Simulation summary

Crystal  Space group  System  Theory  Remark  Result  experiment
Ba₃HfZrTiO₉  P3m1, #156  -1% biaxial strain in the (0001) plane  vdW-DF2  -  energy relative to the unstrained cell 3.084 meV/atom; mean in-plane stress, positive in tension -3.157 GPa  -
tetragonal lanthanum orthovanadate  -  at 1.5 GPa  PBEsol  without LO-TO splitting  top optical phonon 879 cm-1  LaVO4 (P21/c) at ambient pressure: highest zone-centre phonon 882 cm⁻¹ (single crystal, polarized Raman)
In₅Al₃P₈  R3m, #160  -  r2SCAN  -  energy of formation -0.49 eV/atom  -
Zr₄GaN₂S  P6̄m2, #187  -  PBEsol  -  lowest optical phonon at the zone centre (negative if imaginary) 92.49 cm⁻¹; resistivity from phonons at 300 K (in the basal plane) 24.12 μΩ cm; resistivity from phonons at 300 K (along c) 77.80 μΩ cm; electron-phonon coupling constant λ 0.446; electrons' mean free path at 300 K 5.528 nm  -
Y₂PtTe  R3m, #160  -  HSE06  -  energy of formation -1.46 eV/atom  -
K₂SrOsO₆  Fm3̄m, #225  -  PBEsol  -  energy of formation -1.72 eV/atom  -
Sc₂AlN₃  I4/mmm, #139  -  PBEsol  doubtful: two programs disagree under PBEsol  lowest optical phonon at the zone centre (negative if imaginary) 132.3 cm⁻¹  -
Zr₆PtBi₂  P6̄2m, #189  -  SevenNet-l3i5 (machine-learned potential)  -  energy of formation -0.51 eV/atom  -
Zr2Ti2BiSb  I4mm  -  PBEsol  -  energy of formation -0.53 eV/atom  -
Li₂CdSiSe₄  I4̄2m, #121  -  HSEsol  -  mean electron mass 0.20 m_e  -
wurtzite magnesium selenide  P6₃mc, #186  -4.5% biaxial strain in the (10-10) plane  r2SCAN  -  calculated band gap 3.31 eV  unstrained MgSe (zinc blende, F-43m): band gap 4.05 eV (300 K)
NiAs-type IrSn  P6₃/mmc, #194  -  r2SCAN  -  density of states within about 0.4 eV of the Fermi level 0.416 states/eV per atom  -